At the PBEsol level, tetragonal BaSrHf2O6 (#123) shows a calculated smallest direct gap of 3.836 eV.
At the MS2 level, B4 MgO (lattice fixed to that of ZnO) shows a calculated smallest direct gap of 3.964 eV. In the lab, unstrained MgO (rocksalt, Fm-3m) shows a band gap of 7.5 eV (approximate value).
At the LDA level, SnGeSb4Te8 (R-3m) shows a calculated smallest direct gap of 0.158 eV.
At the r2SCAN level, CdMgTe2 (P3m1) shows a calculated smallest direct gap of 1.839 eV.
At the TPSS level, B1 LiBr (at p = 15 GPa) shows a calculated smallest direct gap of 6.378 eV. Measurements on LiBr (rock salt, Fm-3m) at ambient pressure find a band gap of 7.6 eV (mostly low-temperature values).
At the HSE06@PBE level, InAl2GaS6 (R3) (+1.2% biaxial strain in the (11-20) plane) shows a calculated smallest direct gap of 2.779 eV.
According to revPBE, rutile MgF2 has a calculated smallest direct gap of 6.609 eV. As measured, it has a band gap of 12.4 eV (reflectance).
At the PBE+D3(BJ) level, monoclinic Mo4S3Se4Te (#8) (-1.6% axial strain in the [010] direction) shows a calculated smallest direct gap of 1.027 eV.
According to HSE06@PBE, rhombohedral Al2PAs (#160) (under biaxial strain of +1.5% in the (0001) plane) has a calculated smallest direct gap of 2.754 eV.
According to B3LYP, Li12Sc4SO11 (Amm2) (on the lattice of Li12Mn4SO11) (remark: doubtful: the step to a band edge, which was taken from another method's bands, may not hold here) has a calculated smallest direct gap of 1.609 eV.
According to HSEsol, cubic Li3SrAlTe4 (#215) (under biaxial strain of -1% in the (001) plane) has a calculated smallest direct gap of 2.156 eV.
At the PBEsol level, tetragonal GeSi4C5 (#119) (-1.2% axial strain in the [110] direction) shows a calculated smallest direct gap of 1.435 eV.